DFT results

We ran PBE+D4 on Na6Se2O8FCl in Fm-3m and found that its conduction-band effective mass is 0.58 m₀.

We ran GGA-PBEsol on NaZn2 intermetallic in P6/mmm (under 16 GPa) (remark: doubtful) and found that its ⟨vF⟩ is 9.976 10⁵ m/s.

When CuAu-type In0.5Ga0.5P ((001) biaxial strain, ε∥ = +2%, ε⊥ = 0) is calculated with GGA-PBE, the strain energy is 8.124 meV atom⁻¹ and the average in-plane stress (σxx + σyy)/2 (tensile > 0) is 2.735 GPa.

When ordered Ta0.4Nb0.6P in R-3m is calculated with GGA-PBEsol, the density of states within about 0.2 eV of the Fermi energy is 0.652 states/eV per atom.

When InSb3Se2Te4 in Cm is calculated with PET-OMat-S+D3(BJ) (machine-learned potential), the bulk modulus K is 34 GPa.

When the tungsten tin sulfide WSnS4 in P3m1 is calculated with r²SCAN+rVV10, the density of states within about 0.2 eV of the Fermi energy is 0.218 states/eV per atom.

When CoVSe4 in Cmmm (at 5 GPa) is calculated with DFT-LDA, the maximum distance from Se to its first-shell neighbors is 2.376 Å and the relative volume change is -4.018 %.

When the yttrium tantalum niobium oxide Y2TaNbO8 in C2 is calculated with GGA-PBE, the calculated minimum direct band gap is 3.972 eV.

We ran revPBE on AgCu5Sn2 intermetallic in Pm (+0.8% [001] uniaxial strain) and found that its density of states within about 0.2 eV of the Fermi energy is 0.259 states/eV per atom.

When the magnesium aluminum hafnium oxide MgAl2HfO6 in Imm2 is calculated with GGA-PBE, the directional harmonic mean hole mass ⟨1/mh*⟩⁻¹ is 1.321 m₀.

When ordered W0.5Mo0.5O3 in C2/m is calculated with GGA-PBEsol, the maximum phonon frequency at Γ (simulation cell) is 1017 cm⁻¹.

When EuY2Ni9Ga6 intermetallic in P6/mmm is calculated with PBE+U, the volume per atom is 15.3 Å³ per atom.

When NbRu2 intermetallic in P6_422 (under 4.5 GPa) is calculated with GGA-PBE, the lattice parameter a is 4.822 Å, the lattice parameter c is 6.780 Å, the mass density is 10.76 g cm⁻³, the ⟨dNN⟩ is 2.644 Å and the average nearest-neighbor distance at the 10-coordinate Ru site is 2.735 Å.

We ran GW (G0W0@PBE) on the hafnium carbide HfC in P6_3mc and found that its calculated minimum direct band gap is 1.152 eV.

When Sn4GeSi7 in Cm (-2% [010] uniaxial strain) is calculated with GGA-PBEsol, the volume per atom is 24.4 Å³ per atom.

When A15 Nb3Al is calculated with rSCAN (remark: doubtful: it includes the strain energy of another functional's geometry), the enthalpy of formation is -0.21 eV atom⁻¹. In experiments on Nb3Al (Pm-3n), the formation enthalpy is -77 kJ/mol, or -0.2 eV/atom (powder, 298 K, Knudsen effusion vapour pressure).

We ran GGA-PBEsol on monoclinic LiBO2 (under 2 GPa) and found that its maximum distance from B to its first-shell neighbors is 1.410 Å and its relative volume change is -5.681 %.

We ran GGA-PBEsol on Mg3Ag13 intermetallic in P4mm (-1% isotropic strain within the (001) plane) and found that its density of states within about 0.4 eV of the Fermi energy is 0.258 states/eV per atom and its average in-plane stress (σxx + σyy)/2 (tensile > 0) is -1.225 GPa.

We ran GFN1-xTB (tight binding) on hexagonal BN (+1% [11-20] uniaxial strain) and found that its conduction-band effective mass is 0.72 m₀.

When the titanium cobalt germanide TiCoGe in P-62m is calculated with r²SCAN, the density of states within about 0.2 eV of the Fermi energy is 0.606 states/eV per atom, the spin polarization near the Fermi level is 16.77 % and the highest spin magnetic moment among all atomic sites is 0.489 μB.

When InAlP2 in R3m (at 8 GPa) is calculated with HSE06@PBE, the calculated minimum direct band gap is 2.965 eV. In the lab, Al0.5In0.5P (alloy, F-43m) shows a smallest direct gap of 2.69 eV (film, 5 K).

We ran PBE0@PBE on a 2D form of Sb2S3 and found that its electron affinity is 4.73 eV.

We ran GGA-PBE on RuIr intermetallic in P4/mmm (remark: without LO-TO splitting) and found that its highest Γ-point phonon frequency is 170 cm⁻¹.

We ran SevenNet-l3i5 (machine-learned potential) on Cu2GeSe3 in Cm and found that its enthalpy of formation is -0.21 eV atom⁻¹. In the lab, Cu2GeSe3 (Cc) shows a formation enthalpy of -173.9 kJ/mol (powder, 298 K, EMF with a solid Cu+ electrolyte).

When W2Mo3 in C2/m (-1.5% uniaxial strain along [100]) is calculated with GGA-PBEsol, the volume per atom is 15.4 Å³ per atom.

We ran r²SCAN+rVV10 on ordered W0.25Mo0.75S2 in Pmm2 (+3% isotropic strain within the (010) plane) and found that its lattice parameter a is 3.270 Å, its lattice parameter b is 12.28 Å, its lattice parameter c is 5.664 Å, its mass density is 5.319 g cm⁻³, its ⟨dNN⟩ is 2.426 Å and its shortest Mo–neighbor distance in the first coordination shell is 2.428 Å.

When In4Al2P3As3 in Cm is calculated with PBE+D3, the calculated minimum direct band gap is 0.774 eV.

When the lead zinc zirconium oxide PbZnZr2O6 in P4/mmm is calculated with MACE-MPA-0 (machine-learned potential), the enthalpy of formation is -2.25 eV atom⁻¹.

We ran HSE06@PBE on BAl2N3 in I-4m2 and found that its calculated minimum direct band gap is 4.636 eV.

When ordered Mg0.5Zn0.5O in P3m1 (P3m1 ordering, 17% unlike pairs) is calculated with GGA-PBEsol, the enthalpy of formation is -2.07 eV atom⁻¹.

When Sn2Si3C4Ge in Cm is calculated with r²SCAN, the lattice parameter a is 5.929 Å, the lattice parameter b is 3.424 Å, the lattice parameter c is 14.43 Å, the mass density is 5.064 g cm⁻³, the ⟨dNN⟩ is 2.010 Å and the conventional unit-cell parameter β is 97.86 deg.

We ran GGA-PBEsol on ScTaO4 in Cmmm (remark: without LO-TO splitting) and found that its highest Γ-point phonon frequency is 813 cm⁻¹.